Formula & Symmetry & System & measured & Functional & Remark & Result \\
\hline
Hg$_2$CdSeTe$_2$(100) surface & Imm2, no. 44 & 6.8 Å film & - & HSE & - & computed lowest direct bandgap 1.389 eV \\
TaO$_2$I & Cmcm, no. 63 & - & - & HSE12s & - & computed lowest direct bandgap 1.869 eV; harmonic mean of the directional hole effective masses 0.798 m₀ \\
pyrite-type GeN$_2$(001) surface & - & 7.0 Å film & - & N12 & - & computed lowest direct bandgap 1.673 eV \\
ordered CaZnSi$_{0.5}$Ge$_{0.5}$(11$\bar{2}$0) surface & P$\bar{6}$m2, no. 187 & 8.4 Å film & - & HSE & - & computed lowest direct bandgap 0.710 eV \\
Na$_2$FrSbS$_4$(100) surface & I$\bar{4}$2m, no. 121 & 7.3 Å film & - & HISS & - & computed lowest direct bandgap 3.888 eV \\
Fr2Ni3S4 & Fmmm & - & - & r2SCAN+rVV10 & - & computed lowest direct bandgap 1.275 eV \\
CdPb$_2$STe$_2$(11$\bar{2}$0) surface & P$\bar{3}$m1, no. 164 & 8.7 Å film & - & HSE & - & computed lowest direct bandgap 1.878 eV \\
AlGaS$_2$Se(010) surface & Cm, no. 8 & 9.3 Å film & - & HSE & doubtful: the cells may differ in a second way, such as a distortion that only some of them made, so their differences needn't come from the stated change & computed lowest direct bandgap 3.328 eV \\
LiAlSe2 & I-42d & - & LiAlSe2 (Pna21): band gap = 3.6 eV (powder, optical band gap) & HSE & - & computed lowest direct bandgap 3.968 eV \\
K$_2$RbI$_3$ & P$\bar{3}$m1, no. 164 & - & - & HSE & - & computed lowest direct bandgap 4.837 eV \\
ordered Mg$_{0.2}$Hg$_{0.8}$Te(010) surface & R3m, no. 160 & 6.9 Å film & - & HISS & doubtful: the cell's symmetry or starting geometry may have kept it from a lower structure & computed lowest direct bandgap 1.873 eV \\
YLi$_2$O$_6$I & R$\bar{3}$, no. 148 & - & - & HSE & - & computed lowest direct bandgap 5.263 eV \\
PtSe$_4$ & P2$_1$/c, no. 14 & two-dimensional (2D) nanosheet, 2 layers & - & HSE06+D3(BJ) & doubtful & computed lowest direct bandgap 0.733 eV \\
In3AsS3 & Cm & - & - & r²SCAN & - & computed lowest direct bandgap 0.794 eV \\
Sr2ZnNAs & P21/m & - & - & rSCAN & - & computed lowest direct bandgap 1.204 eV \\
Mg$_2$BaAs$_2$(100) surface & I4/mmm, no. 139 & 17.2 Å film & - & TASK & - & computed lowest direct bandgap 1.667 eV \\